Compound  Symmetry  System  Method  Remark  Result  observed
hexagonal ordered In₀.₅Ga₀.₅S  P6̄m2  biaxially strained by +1.5% in the (0001) plane  r²SCAN+D3(BJ)  -  theoretical band gap 1.17 eV  -
tetragonal MgTaNbO₆  P4₂nm  -  PET-OMat-S (machine-learned potential)  -  volume 11.8 Å³/atom  -
tetragonal SrSnRhO₄  I4mm  -  PBEsol  -  volume 13.1 Å³/atom  -
hexagonal Na₂S  P6₃/mmc  pressurized to 2 GPa  PBEsol+D3(BJ)  -  hole mass (harmonic mean over directions) 0.532 m_e  -
cubic GaRu₃C  Pm3̄m  at the lattice parameters of ZrRu₃C  PBE  -  density of states within about 0.2 eV of the Fermi level 1.029 states/eV per atom; shear modulus (Hill average) 103.2 GPa; Young's modulus (Hill average) 263.9 GPa; elastic constant C11 396.2 GPa; elastic constant C12 99.47 GPa; elastic constant C44 80.66 GPa  -
cubic GeOSe  P2₁3  at the lattice parameters of ZrOSe  PBE  -  theoretical band gap 0.00 eV  -
cubic LaNbO₃  Pm3̄m  -  PBEsol  -  density of states within about 0.2 eV of the Fermi level 0.463 states/eV per atom; shear modulus (Hill average) 41.66 GPa; Young's modulus (Hill average) 117.0 GPa; elastic constant C11 371.7 GPa; elastic constant C12 119.0 GPa; elastic constant C44 15.31 GPa  -
hcp Pt  P6₃/mmc  -  EAM (force field)  without LO-TO splitting  highest zone-center phonon 139 cm-1  -
monoclinic Ni₃Cd₃Te₄  Pm  -2.4% biaxial strain in (010), no Poisson relaxation  PBEsol  -  density of states within about 0.2 eV of the Fermi level 0.460 states/eV per atom; energy relative to the unstrained cell 8.848 meV/atom; mean in-plane stress, positive in tension -2.906 GPa  -
W2S3Se  -  sheet, +1% uniaxial strain in its plane, at right angles to a shortest lattice vector  HSE06  doubtful  ionization potential 5.73 eV  -
BaPbZr2O6  Pmm2  -  LDA  -  formation energy -3.26 eV/atom  -
tetragonal ZnBAlS₄  I4̄  -  LDA  -  volume 17.8 Å³/atom  -
TaCu  C2/m  +2% biaxial strain in the (010) plane  PBE  -  longest distance from Cu to its first shell of neighbours 3.249 Å; strain normal to the (010) plane -2.362 %  -
hexagonal WN₂  P6̄m2  ε_[11̄00] = +2%, uniaxial  PBE  -  volume 9.8 Å³/atom  unstrained WN2 (R-3m): volume = 13.18 Å³/atom (diffraction)
trigonal AgSbSe₂  P3m1  -  r2SCAN  -  theoretical band gap 0.66 eV  AgSbSe2 (rocksalt (B1), Fm-3m): band gap = 0.6 eV
WC-type MoP  -  -  r2SCAN  -  density of states within about 0.2 eV of the Fermi level 0.372 states/eV per atom; mean Fermi velocity 6.411 10⁵ m/s; Drude plasma energy (mean over directions) 5.500 eV; Drude plasma energy (in the basal plane) 5.177 eV; Drude plasma energy (along c) 6.094 eV; resistivity times mean free path, ρλ (mean over directions) 11.48 10⁻¹⁶ Ω m²  -